First-principles data

crystal & symmetry & system & theory & result & experiment \\
\hline
sulvanite copper niobium sulfide & - & - & Boltzmann equation in r2SCAN & share of the lattice thermal conductivity that is tunnelling between modes at 300 K by the Boltzmann equation in r2SCAN 2.73 %; ratio of the best direction's lattice thermal conductivity to the worst's at 300 K by the Boltzmann equation in r2SCAN 1.00; lattice thermal conductivity in its worst direction at 300 K by the Boltzmann equation in r2SCAN 4.24 W/(m K); mean width of the phonons, as a share of their frequency, at 300 K by the Boltzmann equation in r2SCAN 2.39 %; mean lattice thermal conductivity in r2SCAN at 300 K 4.24 W/(m K) & thermal conductivity = 2.71 W/(m K) (polycrystal, 323 K, laser flash) \\
ErHPo & P$\bar{6}$m2 & - & r²SCAN & volume 20 Å³ per atom & - \\
Ru2Ge3 & Pbcn & - & r²SCAN & shear modulus 105 GPa; Young's modulus 264 GPa & - \\
CdZn$_{3}$S$_{4}$ & P$\bar{4}$3m & - & a calculation of effective masses (r2SCAN on HSE06's structure, without spin-orbit coupling) & density-of-states mass of the electrons 0.19 mₑ; density-of-states mass of the holes 2.53 mₑ; mean hole mass 0.88 mₑ; electrons' least distance to the next band, among the states near their edge 1.51 eV; electron mass in the lightest direction 0.19 mₑ; electron mass in the heaviest direction 0.19 mₑ & - \\
Sr$_{3}$Al$_{2}$As$_{4}$ & C2/c & (001)-oriented surface & r2SCAN+rVV10 & surface energy 0.8 J/m² & - \\
Cs$_{2}$Pt$_{3}$Se$_{4}$ & Fmmm & - & r2SCAN+rVV10 & formation energy -0.8 eV per atom & - \\
Ca₂AlTiO₅ & Ima2 & - & r²SCAN & theoretical band gap 0.0 eV & - \\
Zr$_{2}$NiSi & P2$_{1}$/m & - & r²SCAN & root-mean-square Fermi velocity 3.00 10⁵ m/s; plasma frequency along a 3.00 eV; plasma frequency along b 3.91 eV; plasma frequency along c 2.78 eV & - \\
TeSO$_{4}$ & Cc & - & r2SCAN+rVV10 & theoretical band gap 3.4 eV & - \\
Na$_{3}$Cu$_{2}$FeO$_{6}$ & C2/m & gap: HSE06, wavelength: 257, period: 104, width: 31, height: 155 & Meep, on r2SCAN+U with the gap of HSE06 & wire-grid extinction ratio at 257 nm 9.6 dB; wire-grid transmittance at 257 nm 38 % & - \\
phosphorus trioxide (P$_{4}$O$_{6}$) & P2$_{1}$/m & - & HSE06 with spin-orbit coupling & spin splitting at the conduction edge in HSE06 0.000 meV; band gap with spin-orbit coupling in HSE06 4.82 eV; spin splitting at the valence edge in HSE06 0.000 meV; linear coefficient of the valence edge's spin splitting in HSE06 0.00 eV Å; linear coefficient of the conduction edge's spin splitting in HSE06 0.00 eV Å; excess of the least direct gap over the band gap with spin-orbit coupling in HSE06 0.06 eV & - \\
Ag2InGaS4 & I-4 & (121) surface & r²SCAN & surface energy 0.6 J/m² & - \\